Simulation summary

Ni₅Mn₄Sb₄ (space group P4̄m2) was studied in r²SCAN, where its formation energy equals -0.32 eV/atom.

Within r²SCAN, Ir₂RbSb₂ (space group I4/mmm) is found to have a formation energy of -0.37 eV/atom.

CaMgO2 (space group R-3m) was studied in r²SCAN, where its formation energy equals -3.00 eV/atom.

Within r²SCAN, PdIrRh₂ (space group R3̄m) is found to have a formation energy of 0.02 eV/atom.

Within r2SCAN+rVV10, AcIn (space group Pm-3m) is found to have a formation energy of -0.56 eV/atom.

Within r2SCAN+rVV10, CaC₆ (space group P6₃/mmc) (no spin) is found to have a formation energy of -0.07 eV/atom.

Within r2SCAN+rVV10, ScTlS₂ (space group P3m1) is found to have a formation energy of -1.52 eV/atom.

BiCa₂Na₃O₆ (space group Fddd) was studied in r2SCAN+rVV10, where its formation energy equals -2.17 eV/atom.

Within r²SCAN, Cd₃Y₂Gd (space group P4/mmm) is found to have a formation energy of -0.38 eV/atom.

Zn₃S₂F₂ (space group I4̄m2) was studied in GGA-PBE, where its formation energy equals -1.43 eV/atom.

Within r2SCAN+rVV10, YPd3Se4 (space group Pm-3n) is found to have a formation energy of -0.89 eV/atom.

LaPt3B2 (space group P6/mmm) was studied in r²SCAN, where its formation energy equals -0.59 eV/atom.

Experiment gives ThC (Fm-3m) a formation enthalpy of -123.8 kJ/mol (298 K, standard enthalpy of formation). Within r²SCAN, rock-salt ThC (space group Fm3̄m) is found to have a formation energy of -0.41 eV/atom.

Within r²SCAN, AgPd₂Sc₃Sm₃ (space group P6̄2m) is found to have a formation energy of -0.46 eV/atom.

Within r2SCAN+rVV10, Th₂N₂IBr (space group P4mm) is found to have a formation energy of -2.16 eV/atom.

Measurements on CdCs2Cl4 (I4/mmm) find a formation enthalpy of -1326 kJ/mol, or -1.963 eV/atom (powder, 298.1 K, solution calorimetry). Within r2SCAN+rVV10, K2NiF4-type CdCs₂Cl₄ is found to have a formation energy of -2.01 eV/atom.

Within r2SCAN+rVV10, ZnYCsTe₃ (space group Cmcm) is found to have a formation energy of -1.31 eV/atom.

half-Heusler PdLuSb (space group F4̄3m) was studied in r2SCAN+rVV10, where its formation energy equals -1.17 eV/atom.

Pb₄Cu₄La₃ (space group Immm) was studied in r²SCAN, where its formation energy equals -0.44 eV/atom.

Experimentally, WO3 (monoclinic, P21/c) has a formation enthalpy of -842.7 kJ/mol, or -2.184 eV/atom (298 K). Within r²SCAN, WO₃ (space group P2₁/c) is found to have a formation energy of -2.31 eV/atom.

When GeSe (Pnma) is measured, the formation enthalpy is -50.3 kJ/mol (298.15 K). Within r2SCAN+D4, gamma-GeSe (space group P6₃mc) is found to have a formation energy of -0.24 eV/atom.

ScTe2 (space group P-3m1) was studied in r2SCAN+D4, where its formation energy equals -1.04 eV/atom.

Within GGA-PBE, Pt4Ge3P (space group Pm) is found to have a formation energy of -0.40 eV/atom.

InAgS₂ (space group P4̄m2) was studied in r²SCAN, where its formation energy equals -0.57 eV/atom.